Computed values

DFT-r2SCAN predicts that alpha-cuprous tetrachloroaluminate has a shear modulus μ of 8 GPa and a Young modulus of 20 GPa.

DD-r²SCANH gives monoclinic W2CuHoO8 (P2/c) (remark: 4f levels left out) an excess of the smallest direct bandgap over the fundamental bandgap at the DD-r2SCANH level of 0.19 eV.

HSE06 with spin-orbit coupling where it matters, at 300 K predicts that orthorhombic GaGd3O6 (Cmc2_1) (carriers: electrons) (remark: without spin-orbit coupling) has a HSE06 electron DOS mass of 0.45 m₀.

DFT-HSE06 predicts that cubic Al31GaN32 (P-43m) has a bandgap calculated with spin–orbit coupling (SOC) of 4.54 eV.

r²SCAN+rVV10 predicts that simple cubic elemental antimony (spin-paired calculation) has a mean atomic volume of 29.0 Å^3/atom. In the lab, Sb (Pm-3m) shows a volume of 31.55 Å³/atom (diffraction).

DFT-HSE06 gives tetragonal Ag2RaGeS4 (I-42m) a calculated bandgap of 1.71 eV.

DFT-r2SCAN predicts that KNaLaTaO5 (P4/nmm) has a mean atomic volume of 15.5 Å^3/atom.

derived from HSE06, and from the study of self-trapping (r²SCAN, with the carrier's self-interaction removed), with any spin-orbit correction predicts that orthorhombic potassium sulfocyanide (Pbcm) has a calculated energy gap, corrected for any spin-orbit coupling, minus the depth of the self-trapped hole (STH) state measured from the VBM of 4.29 eV.

DFT-r2SCAN gives monoclinic V6Li3O16 (Pm) a D_calc of 3.53 g/cm^3, a decomposition energy ΔEd (compound minus competing phases) of 1 meV/atom, an energy of cohesion of 5.67 eV atom⁻¹ and an electronic density of states at the Fermi level N(EF) of 0.04 per eV per atom.

DFT-r2SCAN gives an orthorhombic Y2LaGe4(001) slab (Immm) a work function Φ of 2.27 eV.

DFT-HSE06 gives BiAlO3 (Pcca) a calculated Eg^dir of 3.54 eV and a bandgap calculated with spin–orbit coupling (SOC) of 3.26 eV.

DFT-r2SCAN gives tetragonal Ga8CoY2 (P4/mmm) a ΔEf of -0.48 eV atom⁻¹.

DFT-r2SCAN predicts that a hexagonal strontium digallide(10-11) slab (P6/mmm) has a work function Φ of 3.36 eV.

r²SCAN, against HSE06's band edges predicts that Cl in an interstitial position in triclinic AlGa7O12 (P-1) has a donor depth below Ec of 1.59 eV, an acceptor ionization energy of 2.79 eV and a min(ET − EV, EC − ET) for the deepest defect level of 1.59 eV.

DD-r²SCANH with spin-orbit coupling gives orthorhombic copper silver sulfide (Pnma) a calculated bandgap of 1.12 eV. In the lab, AgCuS (room-temperature orthorhombic (beta), Cmc21) shows a band gap of 1.25 eV (powder, 300 K, diffuse reflectance).

DD-RSH-CAM with spin-orbit coupling predicts that CuPt-ordered Ga2AsP (R3m) has a calculated bandgap of 1.83 eV. Experimentally, Ga2AsP (alloy, F-43m) has a band gap of 2.0 eV (300 K).